{"formula": "Tl2PBi", "sg": "I-42d", "case": "+4.5% shear, axes [001] and [110]", "xc": "r2SCAN meta-GGA", "computed E_g [eV]": 0.00}
{"formula": "CoAgSn6", "sg": "R-3", "xc": "HISS+SOC", "computed E_g [eV]": 0.00}
{"formula": "body-centered tetragonal tin", "sg": "I4/mmm", "measured": "Sn (I41/amd): longitudinal speed of sound = 3380 m/s (293 K), transverse speed of sound = 1.67 km/s (polycrystal, 295 K); Sn (phase not stated): Debye temperature = 200 K (metallic tin); Sn (tetragonal, I41/amd): Poisson's ratio = 0.33 (298 K)", "xc": "r2SCAN meta-GGA", "C13 [GPa]": 48.24, "C44 [GPa]": 8.70, "ν (Hill average)": 0.390, "v_L (polycrystal) [km s⁻¹]": 3.039, "S-wave velocity of the polycrystalline material [km s⁻¹]": 1.289, "Θ_D (elastic) [K]": 144.4}
{"formula": "Ag8Co", "sg": "I4/mmm", "xc": "DFT (PBEsol)", "remark": "not the ground state", "S-wave velocity of the polycrystalline material [km s⁻¹]": 1.748, "Θ_D (elastic) [K]": 232.8}
{"formula": "TiCrIrZn", "sg": "F-43m", "case": "↑↑ spin arrangement", "xc": "AM05", "net magnetic moment μ [μB/atom]": 0.72}
{"formula": "cinnabar-type HgSe", "sg": "P3221", "case": "+3.6% shear strain between [11-20] and [1-100]", "measured": "unstrained HgSe (F-43m): electron mass = 0.03 m_e (density-of-states)", "xc": "r2SCAN+rVV10", "effective mass of electrons [m_e]": 0.62}
{"formula": "rubidium manganese trichloride", "sg": "P4/mbm", "case": "uud state", "xc": "DFT (PBEsol)", "mean nearest-neighbour (NN) spacing [Å]": 2.696}
{"formula": "Y6AsBi3Sb2", "sg": "C2", "case": "uniaxial strain ε = +1.5% along [100]", "xc": "r2SCAN meta-GGA", "longest Sb–neighbour distance in the first coordination sphere [Å]": 3.161, "mean transverse normal strain [%]": -0.409}
{"formula": "MnMoP2", "sg": "P63/mmc", "xc": "DFT (PBEsol)", "E_form [eV per atom]": -0.69}
{"formula": "Pb2Lu2O5", "sg": "P4/mmm", "xc": "DFT (PBEsol)", "directionally averaged hole effective mass (harmonic mean) [m_e]": 0.465}
{"formula": "C16H2Br2F10N4", "sg": "P-1", "case": "under 4 GPa", "xc": "vdW-DF2", "remark": "doubtful", "effective mass of electrons [m_e]": 5.02}
{"formula": "VRuCoGa", "sg": "P4mm", "xc": "DFT (PBEsol)", "electronic DOS in a window of about ±0.2 eV centered on the Fermi energy [states/eV per atom]": 0.882, "Fermi-surface average of v_F [10⁵ m/s]": 1.663, "spin polarization near the Fermi level [%]": 29.84, "Hill shear modulus [GPa]": 78.56, "E_Hill [GPa]": 207.6, "C11 [GPa]": 285.0}
{"formula": "Li2PbSnS2Se2", "sg": "P2", "case": "-1.5% biaxial strain in the (001) plane", "xc": "HSE06 hybrid DFT", "lattice parameter a [Å]": 6.710, "unit cell dimension b [Å]": 6.768, "c lattice constant [Å]": 8.373, "ρ [g/cm3]": 4.907, "mean nearest-neighbour (NN) spacing [Å]": 2.519, "minimum first-shell distance around S [Å]": 2.391}
{"formula": "Hf3VO8", "sg": "R-3m", "xc": "PET-OMat-S (machine-learned potential)", "C44 [GPa]": 179.3, "ν (Hill average)": 0.291, "v_L (polycrystal) [km s⁻¹]": 6.548, "S-wave velocity of the polycrystalline material [km s⁻¹]": 3.557, "Θ_D (elastic) [K]": 539.4}
{"formula": "HgO", "sg": "P3221", "case": "+1.5% biaxial strain in the (10-10) plane, other dimensions held", "xc": "vdW-DF-C09", "energy relative to the unstrained structure [meV/atom]": 3.227, "mean in-plane stress (negative in compression) [GPa]": 2.183}
{"formula": "ordered Hg0.5Mg0.5S", "sg": "R3m", "xc": "AM05", "volume [Å³/atom]": 24.7}
{"formula": "WTiCo8Al2", "sg": "P3m1", "xc": "DFT (PBEsol)", "net magnetic moment μ [μB/atom]": 0.26}
{"formula": "C2H4N4", "sg": "P21/c", "case": "at 1.5 GPa", "xc": "HSEsol", "computed E_g [eV]": 6.16}
{"formula": "ordered In0.5Al0.25Ga0.25S", "sg": "C2", "case": "under 4 GPa", "xc": "PET-OMat-S (machine-learned potential)", "volume [Å³/atom]": 21.7}
{"formula": "Li2SiSe3", "sg": "Cmc21", "xc": "DFT (PBEsol)", "E_form [eV per atom]": -0.85}
{"formula": "Ni4Ag3In3", "sg": "P2/m", "xc": "DFT (PBEsol)", "K_0 [GPa]": 117}
{"formula": "Bi-IV", "sg": "Cmce", "measured": "Bi (phase not stated): band gap = 0.8 eV (monolayer, planar honeycomb bonded to SiC(0001), topologically nontrivial gap)", "xc": "HSEsol", "computed E_g [eV]": 0.00}
{"formula": "SmCo2P2", "sg": "I4/mmm", "case": "uniaxial strain ε = +0.8% along [001]", "xc": "DFT (PBEsol)", "computed E_g [eV]": 0.00}
{"formula": "Ba3Ag2Sb4", "sg": "C2/m", "xc": "r2SCAN meta-GGA", "K_0 [GPa]": 37}
{"formula": "Ga6P2BiSb3", "sg": "P3m1", "xc": "r2SCAN+D3(BJ)", "reflectivity at 589 nm [%]": 38.84, "optical constant n at 589 nm": 4.214, "extinction coefficient k at 589 nm": 0.614, "optical constant n at 193 nm": 1.027, "extinction coefficient k at 193 nm": 2.534}
{"formula": "Li2HgSnS2Te2", "sg": "P1", "xc": "r2SCAN meta-GGA", "ρ [g/cm3]": 4.773, "mean nearest-neighbour (NN) spacing [Å]": 2.483, "lattice parameter a [Å]": 7.166, "unit cell dimension b [Å]": 7.348, "c lattice constant [Å]": 8.955}
{"formula": "Co3AuIn5Sn3", "sg": "Cm", "xc": "SevenNet-0 (machine-learned potential)", "minimum optical phonon frequency ω_min at the Γ point (imaginary modes negative) [cm^-1]": 53.19}
{"formula": "BaCaPt", "sg": "P4/nmm", "xc": "WC", "remark": "doubtful", "electronic DOS in a window of about ±0.2 eV centered on the Fermi energy [states/eV per atom]": 0.537}
{"formula": "LiLa2FeO6", "sg": "R-3", "xc": "DFT (PBEsol)", "remark": "not the ground state", "effective mass of electrons [m_e]": 1.12}
{"formula": "monoclinic benzene (C6H6)", "sg": "P21/c", "case": "(001) plane strained biaxially by +3%", "xc": "HSE06+D3", "longest C–neighbour distance in the first coordination sphere [Å]": 1.084, "ε_⊥ (normal to the (001) plane) [%]": -3.302}
{"formula": "La2FeHgO6", "sg": "R3", "case": "ordered R3 structure with 43% unlike-atom pairs", "xc": "DFT (PBEsol)", "remark": "doubtful", "net magnetic moment μ [μB/atom]": 0.20}
{"formula": "HfPt2P2", "sg": "P-3m1", "xc": "rMS-RPBEl", "electronic DOS in a window of about ±0.2 eV centered on the Fermi energy [states/eV per atom]": 0.467}